DFT results

| compound | symmetry | system | method | result | experiment |
|---|---|---|---|---|---|
| P4O6 | P21/m | - | r2SCAN+D4 | volume 15 Å^3/atom | volume 16.60 Å³/atom (diffraction) |
| Mg3TeS2 | #169 | - | r²SCAN | density ρ 2.83 g/cc; energy relative to the most stable decomposition products 49 meV/atom; cohesive energy E_c 3.64 eV/atom | - |
| thallium monosulfide (TlS) | #189 | - | HSE06 with spin-orbit coupling | calculated energy gap 1.4 eV | TlS (I4/mcm): band gap 0.9 eV |
| SmAu6In | #225 | - | r²SCAN | heat of formation -0.3 eV/atom | - |
| ScSeF | #87 | - | r²SCAN | volume 19 Å^3/atom | - |
| MnTh2N3 | #71 | - | r²SCAN | volume 14 Å^3/atom | - |
| Li3AlGeO5 | #8 | - | HSE | calculated energy gap 5.9 eV | - |
| NaCaGaN2 | #10 | - | DD-RSH-CAM with spin-orbit coupling | calculated E_g^dir − E_g (DD-RSH-CAM) 0.11 eV | - |
| HfNbI6 | P-62m | - | r2SCAN+D4 | largest atom-resolved magnetic moment 1.50 μ_B; net magnetization 0.08 T; magnitude of the spin polarisation of the Fermi-level density of states 100 %; ferromagnetic stabilization energy relative to the lowest competing magnetic order 26 meV per magnetic atom | - |
| Sc3Ru3P2N | #189 | - | GGA-PBE | net magnetization 0.0 μB/atom | - |
| MnTcO3 | #148 | double counting: following, kelvin: 600 | PBEsol+DMFT at 600 K, paramagnetic | gap in the paramagnetic DMFT spectral function 1.6 eV; largest long-lived local moment along one axis in paramagnetic DMFT 4.8 μ_B; highest DMFT-calculated instantaneous local moment along the quantization axis 4.82 μ_B | - |
| AuP2 | #15 | - | r²SCAN | net magnetization 0.0 μB/atom | - |
| CsSrI3 | Cmcm | - | HSE | calculated energy gap 4.7 eV | - |
| chalcopyrite InAlAs2 | I-42d | - | r²SCAN | net magnetization 0.0 μB/atom | - |
| CeScS2 | #227 | - | GGA-PBE | volume 20 Å^3/atom | - |
| sodium bisulfide (NaHS) | #11 | - | derived from G0W0 with the Bethe-Salpeter equation (from r2SCAN) | calculated absolute deviation of the optical gap from 5.2 eV 0.10 eV | - |
| KLa2Zn3Sn3 | P-6m2 | - | r²SCAN | density ρ 5.66 g/cc; energy relative to the most stable decomposition products 45 meV/atom; cohesive energy E_c 3.11 eV/atom; density of states at the Fermi level 0.54 per eV per atom | - |
| Ta2CSb2 | #164 | spin polarisation off | r2SCAN+rVV10 | heat of formation -0.3 eV/atom | - |
| Na4SnO3 | #2 | - | r²SCAN | volume 17 Å^3/atom | - |
| RbMn2AlO6 | #162 | - | r2SCAN+rVV10 | shear modulus μ 38 GPa; E 97 GPa | - |
| hafnon (hafnium(IV) silicate) | - | - | GGA-PBE | bulk modulus K 213 GPa | - |
| VMnB4 | #191 | - | r²SCAN | largest atom-resolved magnetic moment 3.12 μ_B; net magnetization 0.18 T; magnitude of the spin polarisation of the Fermi-level density of states 64 %; ferromagnetic stabilization energy relative to the lowest competing magnetic order -75 meV per magnetic atom | - |
| UNi2Si2 | P4/nmm | - | r²SCAN | net magnetization 0.0 μB/atom | - |
| ThMn2SiC | #63 | - | r²SCAN | largest atom-resolved magnetic moment 2.69 μ_B; net magnetization 0.00 T; magnitude of the spin polarisation of the Fermi-level density of states 0.0 %; ferromagnetic stabilization energy relative to the lowest competing magnetic order -201 meV per magnetic atom | - |